[PBEsol] Cd2PbS2Se (P1, #1): mean electron effective mass = 0.23 m_e
[LDA] palmierite-type Ba3Nb2O8, ε_biax = -3% in the (10-10) plane: energy relative to the unstrained cell = 16.31 meV/atom, mean in-plane stress, positive in tension = -5.430 GPa
[PBEsol] MgScCuP2 (P3m1, #156): formation energy = -0.85 eV/atom
[LDA] argutite (GeO2), +0.8% strain applied along the [001] axis: volume = 9.4 Å³/atom; vs measured: unstrained GeO2 (P42/mnm): volume = 9.20 Å³/atom (diffraction)
[HSE12s] Pb5C2Ge3 (R3m, #160), under an applied pressure of 4 GPa: volume = 24.5 Å³/atom
[HISS] CdRhNiSn (F-43m): bulk modulus = 162 GPa
[DD-RSH-CAM] K3RbCl4 (Cmmm): calculated smallest direct gap = 9.012 eV
[PBEsol] Mg2Sn2GeO8 (C2, #5): static dielectric constant = 10.0
[PBEsol] SrCaCdS3 (C2/c, #15): volume = 22.9 Å³/atom
[SevenNet-0 (machine-learned potential)] Sr2ZnAl7 (P-4m2, #115): formation energy = -0.24 eV/atom
[PBEsol] CaCuO2 (P4/mmm, #123), +1% strain applied along the [100] axis: density of states within about 0.2 eV of the Fermi level = 0.177 states/eV per atom, mean Fermi velocity = 6.669 10⁵ m/s, energy relative to the unstrained cell = 0.865 meV/atom, uniaxial stress, positive in tension = 2.382 GPa
[MACE-MPA-0 (machine-learned potential)] V2Ag3 (I4/mmm, #139): lowest optical phonon at the zone centre (negative if imaginary) = 59.89 cm⁻¹
[rSCAN] tetragonal BaNi2As2: density of states within about 0.2 eV of the Fermi level = 0.705 states/eV per atom
[r2SCAN] ordered PbHg2Se1.5S1.5 (P1, #1), ε_biax = +2% in the (001) plane (remark: without LO-TO splitting): highest zone-center phonon frequency = 264 cm-1
[PBEsol+SOC] PtNi2Zn (I-4m2): net magnetic moment = 0.24 μB/atom
[r2SCAN] Y2AuPd (Fm-3m, #225): phonon-limited resistivity at 300 K = 22.0 μΩ cm